Within GGA-PBE, a neutral Te interstitial in HfTe2 (P-3m1) (27-atom cell) is found to have a density of states within about 0.4 eV of the Fermi level of 0.344 states/eV per atom.
A 2D slab of CdCl2 (cadmium chloride) (R-3m, No. 166) (3-layer-thick film) was studied in r2SCAN meta-GGA, where its ionization potential equals 8.36 eV.
Within PET-MAD-S 1.6 (machine-learned potential), PdPtSi2 (P2_1/m, No. 11) (remark: without LO-TO splitting) is found to have a top optical phonon of 381 cm⁻¹.
Within GGA-PBEsol, the (100) facet of NbTaAsP (Imm2, No. 44) (film 5.0 angstroms in thickness) is found to have a work function of 4.71 eV.
Within rVV10, a 2D slab of CdI2-type iron(II) iodide (layer number N = 1) is found to have a mean distance to the nearest neighbour of 2.851 Å, a height between the outermost atoms of 3.281 Å and a lattice constant a of 4.039 Å.
Within r2SCAN meta-GGA, the (11-20) facet of alpha-nickel(II) sulfide (film 5.1 angstroms in thickness) (remark: doubtful: it includes the strain energy of another functional's geometry) is found to have a surface energy of 0.56 J/m².
ordered In0.5Ga0.5S (Pmn2_1, No. 31) was studied in GGA-PBEsol, where its volume equals 21.4 Å³ per atom.
Within DFT-LDA, ordered NiGe0.25Si0.75 (Pm, No. 6) is found to have a density of states within about 0.4 eV of the Fermi level of 0.280 states/eV per atom.
Within DFT-LDA, the (001) facet of ordered Hf0.5Zr0.5O2 (P2_1/c, No. 14) (film 5.3 angstroms in thickness) is found to have an ionization potential of 7.03 eV.
Al3Ga2InAs3P3 (P1, No. 1) was studied in GGA-PBE, where its hole mass (harmonic mean over directions) equals 0.217 m_e.
Within rSCAN, Ga2AlSb3 (P3m1) is found to have a theoretical widest gap near the Fermi level of 0.398 eV and a theoretical gap between filled and empty levels of 0.398 eV.
The (101) facet of Bi2O2Se (bismuth oxyselenide) (I4/mmm, No. 139) (film 11.1 angstroms in thickness) was studied in optB88-vdW, where its ionization potential equals 4.70 eV. In experiments on Bi2O2Se (I4/mmm), the ionisation energy is 5.1 eV (n-type, valence band level).
InGaP6O18 (P1) was studied in GGA-PBE, where its density equals 3.183 g/cm³, its mean distance to the nearest neighbour equals 1.565 Å, its lattice constant a equals 6.585 Å, its lattice constant b equals 7.496 Å, its lattice constant c equals 8.429 Å and its mean distance from In to its 6 nearest neighbours equals 2.155 Å.
Ti2N2O (Cmc2_1, No. 36) was studied in GGA-PBE (remark: doubtful), where its hole mass (harmonic mean over directions) equals 1.826 m_e.
The (010) facet of MoW2GeSi5 (Cm, No. 8) (film 4.5 angstroms in thickness) was studied in r2SCAN meta-GGA, where its density of states within about 0.2 eV of the Fermi level equals 0.477 states/eV per atom.
Within GGA-PBE, the (010) surface of TiWAl6 (C2/m) (3.8 Å film) is found to have a density of states within about 0.2 eV of the Fermi level of 1.103 states/eV per atom.
Within PBE+D3(BJ), a sheet of LiGaCl4 (C2/m) (2 layers) is found to have a theoretical band gap of 3.20 eV.
A 2D slab of Ta2LiS4 (P-3m1, No. 164) (2-layer-thick film) was studied in PBE+D3(BJ), where its density of states within about 0.2 eV of the Fermi level equals 0.372 states/eV per atom.
Sr replacing La (SrLa) in tetragonal lanthanum niobate (substitution level 1/4) was studied in GGA-PBE, where its theoretical widest gap near the Fermi level equals 4.192 eV and its theoretical gap between filled and empty levels equals 0.000 eV. Measurements on undoped LaNbO4 (monoclinic fergusonite, C2/c) find a band gap of 4.35 eV (powder, UV-vis diffuse reflectance).
Within GGA-PBE, the neutral Sb vacancy (VSb) (next to 6 Se) in a sheet of Sb2Se2Te (-1.5% in-plane biaxial strain, 35-atom supercell, referenced to the pure elements) is found to have a defect formation energy of 1.71 eV.
Within r2SCAN meta-GGA, a (10-10) thin film of GaTi2 (around 8 Å in thickness) is found to have a work function of 3.87 eV.
Within GGA-PBEsol, neutral Nb on the Ta site (NbTa) in Nb2TaN3 (P-62m, No. 189) (36-atom supercell) is found to have a density of states within about 0.4 eV of the Fermi level of 0.105 states/eV per atom.
Within HSE06@PBE, the neutral O vacancy (VO) (next to 3 Mg and 3 Zn) in ordered Mg0.5Zn0.5O (C2/m, No. 12) (32-atom supercell) is found to have a theoretical widest gap near the Fermi level of 3.046 eV and a theoretical gap between filled and empty levels of 3.046 eV. When Mg0.5Zn0.5O (alloy) is measured, the band gap is 4.5 eV (film).
Within GGA-PBEsol, the (100) facet of NbVSe4 (Cmmm, No. 65) (film 17.3 angstroms in thickness) is found to have a theoretical band gap of 0.00 eV.
Within r2SCAN meta-GGA, Ga substituting for Si in Ge3SiO8 (C2/m) (1 in 4) is found to have a lattice constant a of 8.757 Å, a lattice constant b of 5.677 Å, a lattice constant c of 4.379 Å, a mean distance from the doped site to its 6 nearest neighbours of 1.938 Å and a change in volume per atom of 1.818 %.
Sb replacing P (SbP) (next to 2 Al and 2 In) in AlGaInP3 (Imm2, No. 44) (substitution level 1/15) was studied in RPBE+D3 (remark: doubtful: it includes the strain energy of another functional's geometry), where its substitution energy equals 1.01 eV.
Within DFT-LDA, InScY2N4 (R-3m, No. 166) is found to have a bulk modulus of 194 GPa.
The (111) facet of Ge (germanium) (H-terminated 10.0 Å slab) was studied in DFT-LDA, where its ionization potential equals 4.03 eV.
Within r2SCAN meta-GGA, neutral interstitial Ti (Ti_{i}) in AlNbTiC (P-3m1, No. 164) (32-atom cell, chemical potentials of the pure elements) is found to have a defect formation energy of 2.95 eV.
The (110) surface of InAl4 (I4/mmm) (4.2 Å film) was studied in GGA-PBE, where its work function equals 4.29 eV.
The (100) facet of CoRuSi2 (P2_1, No. 4) (film 4.6 angstroms in thickness) was studied in PET-OMat-S (machine-learned potential), where its surface energy equals 2.41 J/m².
Within r2SCAN meta-GGA, In replacing Si (InSi) (site 5 of 7) in ordered Sn0.125Si0.875C (P3m1, No. 156) (14.3% In doping) is found to have a theoretical gap between filled and empty levels of 0.000 eV.